DFT results

Crystal & Space group & Method & Result & experiment \\
\hline
antifluorite dipotassium sulfide & - & PET-OMat-S+D3(BJ) (machine-learned potential) & V/N 33 Å³ per atom & volume = 33.65 Å³/atom (diffraction) \\
monoclinic As$_2$S$_8$TiZn & C2 & rev-vdW-DF2 & ΔH$_f$ -0.5 eV per atom & - \\